Simulation summary

B2 AlPt(110) surface, 17.3 Å film
functional: PBE
DOS within ~0.2 eV of E_F: 0.362 states/eV per atom

Pd₂SrAs₂(100) surface in I4/mmm, 4.4 Å film
functional: PBEsol
remark: doubtful
DOS within ~0.2 eV of E_F: 0.418 states/eV per atom

CdZnNa₄S₄ in I222
functional: PBEsol
mean nearest-neighbour (NN) distance of cadmium for a coordination number of 4: 2.533 Å

MgZnSe2 in R3m, Li substituting for Mg, 1 in 7
functional: PBE
cell parameter a: 4.117 Å
unit cell dimension c: 20.45 Å
mean dopant–neighbour distance over the 4 closest atoms: 2.508 Å
volume change per atom: -0.958 %

S in P3₁21
functional: PBE+D3(BJ)
cell parameter a: 4.269 Å
unit cell dimension c: 4.432 Å
calculated density: 2.283 g/cm3
mean NN distance: 2.088 Å
mean nearest-neighbour (NN) distance of sulfur for a coordination number of 2: 2.088 Å
measured: S (octahedral (orthorhombic), Fddd): density 2.07 g/cm³ (273 K)

Zn₂SeTe in P3m1
functional: PBE
calculated maximum bandgap in the neighbourhood of the Fermi energy: 0.536 eV
calculated ε(lowest unoccupied) − ε(highest occupied): 0.536 eV
measured: ZnSe0.5Te0.5 (alloy, F-43m): band gap 2.3 eV

Ni in Fm-3m, (001) surface, 3.5 Å film
functional: PBE
magnetic moment per atom: 0.71 μ_B/atom

Au₂Ni₃Fe₃ in P2/m
functional: LDA
magnetic moment per atom: 1.18 μ_B/atom

Ge3Sn2SiN8 in Pm
functional: PBEsol
electron band mass: 0.23 m0

Al₂O₃, film, in (0001) orientation,, about 9 Å thick, with In for the outermost Al
functional: HSE06@PBE
electron affinity: 2.20 eV

MoTiS₃Te in P3m1, Fe(Ti) defect, 1 in 4
functional: rev-vdW-DF2
remark: doubtful
DOS within ~0.4 eV of E_F: 0.329 states/eV per atom

β-Si3N4 in P63/m
functional: non-SCC DFTB (tight binding)
volume per atom: 10.5 Å³/atom
measured: volume 10.39 Å³/atom (150 K, diffraction)

ScGe₂SbS₅ in P3m1, atomically thin sheet, 1 layer
functional: rVV10
remark: doubtful
electron affinity: 5.71 eV

body-centered cubic Nb(111) surface, 10.5 Å film
functional: LDA
remark: doubtful: it includes the strain energy of another functional's geometry
γ_surf: 2.71 J/m²
measured: Nb (Im-3m): mean surface energy 2.1 J/m² (high temperature, printed temperature unit doubtful)

SbGaSe₂Te in C2/m, atomically thin sheet, 1 layer
functional: PET-OMat-S (machine-learned potential)
remark: doubtful: it includes the strain energy of another functional's geometry
formation energy: -0.22 eV atom⁻¹

Ge3C in P63mc, (10-10) surface, 15.6 Å film
functional: PBEsol
remark: doubtful: the reference from which the result counts may be unsound
γ_surf: 0.31 J/m²

WSiC₂(11-20) surface in P6₃mc, 6.2 Å film
functional: PBE
mean NN distance: 1.893 Å
slab thickness between the outermost nuclei: 4.801 Å
minimum atomic pair distance r_min: 1.806 Å

beta-MgAgSb, Mg(Ag) (q = 0) defect, 24-atom cell, from the pure elements
functional: PET-OMAD-S (machine-learned potential)
formation energy E_f: -0.45 eV

Sn₂Ge₅Si in P3m1, In(Sn) defect (next to 1 Ge and 3 Si), 25% In
functional: r²SCAN
cell parameter a: 4.117 Å
unit cell dimension c: 13.80 Å
mean dopant–neighbour distance over the 4 closest atoms: 2.604 Å
volume change per atom: -0.366 %

InTe in R3m, atomically thin sheet, 1 layer
functional: r2SCAN+D3(BJ)
VBM depth below vacuum: 5.72 eV

Sn₂TiSe₆ in C2/m
functional: LDA
DOS within ~0.2 eV of E_F: 0.316 states/eV per atom

beta-CsCl(001) surface, 6.9 Å film
functional: SCAN
remark: doubtful: it includes the strain energy of another functional's geometry
γ_surf: 0.11 J/m²

Al₂GaP₃, film, in (010) orientation,, about 12 Å thick ({110} on the underlying cubic axes)
functional: RPBE+D3
electron affinity: 4.33 eV

Al₄GaInP₆ in P3m1
functional: LDA
volume per atom: 20.7 Å³/atom

SiO₂ in C2, Ga(Si) defect (site 1 of 3), 1 in 8
functional: WC
net spin magnetisation per cell: 1 Bohr magnetons
largest single-site spin moment (m_max): 0.279 Bohr magnetons

InGa2AlO6 in R3, neutral In vacancy, 40-atom cell, from the pure elements
functional: MACE-MPA-0+D3(BJ) (machine-learned potential)
formation energy E_f: 7.82 eV

TiAgSc₂N₄ in P-6m2
functional: WC
DOS within ~0.4 eV of E_F: 0.209 states/eV per atom

BiSbTe₃ in R3m, atomically thin sheet, 3 layers
functional: PBE+D3
cleaving energy: 0.37 J/m²

ZrHfS₃Te in Cm, atomically thin sheet, 3 layers
functional: LDA
calculated bandgap: 0.00 eV

MoZrS₄ in R3m, Ta(Zr) defect, 1 in 4
functional: PBE+D3(BJ)
remark: doubtful
DOS within ~0.4 eV of E_F: 0.287 states/eV per atom

WS₂ in P6₃/mmc, Te(S) defect, 1 in 16
functional: PBE+D3(BJ)
cell parameter a: 3.170 Å
unit cell dimension c: 12.36 Å
mean dopant–neighbour distance over the 3 closest atoms: 2.703 Å
volume change per atom: 2.970 %

MoWS₂Te₂ in Cm, atomically thin sheet, 3 layers
functional: r2SCAN+D3(BJ)
cleaving energy: 0.42 J/m²